Measurements on unstrained NaCrSe2 (R-3m) find a volume of 20.50 Å³/atom (300 K, diffraction). When NaCrSe2 (space group R-3m) (biaxial ε_∥ = +2%, (0001) plane) is calculated with r2SCAN meta-GGA, the mean atomic volume is 21.2 A^3/atom.
In the lab, Ni (Fm-3m) shows a volume of 10.94 Å³/atom (293 K, diffraction). When Ni (space group Fm-3m) (spins alternating (001) planes) is calculated with RPBE, the mean atomic volume is 11.2 A^3/atom.
We ran SevenNet-0 (machine-learned potential) on TaNb2C3 (space group Immm) (biaxial ε_∥ = +0.5%, (001) plane) and found that its mean atomic volume is 11.4 A^3/atom.
When Pb4SSe3 (space group Pmm2) is calculated with PET-OMAD-S (machine-learned potential), the mean atomic volume is 27.8 A^3/atom.